At the r2SCAN level, La2NiPt (Amm2) shows a net moment of 0.00 μB/atom. In experiments on Cs3CoBr5 (I4/mcm), the volume is 37.39 Å³/atom (diffraction). According to PBE, Cs3CoBr5 (I4/mcm) has a volume of 41.6 Å³/atom. At the r2SCAN level, Au1 La3 O6 (No. 10) shows a volume of 15.5 Å³/atom. At the DD-r2SCANH with spin-orbit coupling level, stannite-type Cu2ZnSiTe4 shows an excess of the least direct gap over the band gap by DD-r2SCANH of 0.11 eV. As measured, KOH (P21/c) has a volume of 14.04 Å³/atom (diffraction). According to r2SCAN, caustic potash (No. 36) has a volume of 13.6 Å³/atom. At the r2SCAN level, γ-Nb4N3 (I4/mmm) shows a shear modulus of 155.6 GPa and a Young's modulus of 398 GPa. At the r2SCAN+rVV10 level, Ag1 Ba1 Te3 Y1 (No. 63) shows a bulk modulus of 41 GPa. According to r2SCAN, Cs1 Lu1 O7 Ta2 (No. 146) has a net moment of 0.00 μB/atom. At the HSE06 level, NaBi(CO3)2 (R32) shows an energy of formation of -1.49 eV/atom. According to r2SCAN, B3 Ca1 Pt6 (No. 187) has an energy of formation of -0.55 eV/atom. Experiment gives LaTe (Fm-3m) a formation enthalpy of -279.2 kJ/mol (298 K, Knudsen effusion mass spectrometry). According to PBE, rock-salt LaTe (Fm-3m) has an energy of formation of -1.59 eV/atom. At the r2SCAN+rVV10 level, Ba2 Ge1 Ni2 P1 (No. 62) (species: Ba) shows an energy to give off solid Ba of 0.68 eV per Ba atom and a mass that the first step gives off as Ba of 13.9 %. At the r2SCAN level, Mn1 Ni2 Sb2 V1 (No. 160) shows a volume of 16.9 Å³/atom. At the r2SCAN level, Ge2 Mn2 Y1 (No. 139) shows a magnetisation of 0.00 T, a size of the spin polarisation at Fermi level of 0.0 % and a lead of parallel spins over the best other order of -54 meV per magnetic atom. At the r2SCAN level, Mg3Au (P-3c1) shows a density of 5.63 g/cm³, an energy above competing phases of -37 meV/atom, a cohesive energy of 2.57 eV/atom and a states at Fermi level of 0.28 per eV per atom. At the PBE level, O6 Sc1 Sr2 Ta1 (No. 14) shows a calculated least direct gap of 3.54 eV.